Computed values

1. KSnAs (P3m1): vdW-DF cell volume per atom 35 Å3/atom [expt.: KSnAs (P63mc): volume 31.21 Å³/atom (diffraction)]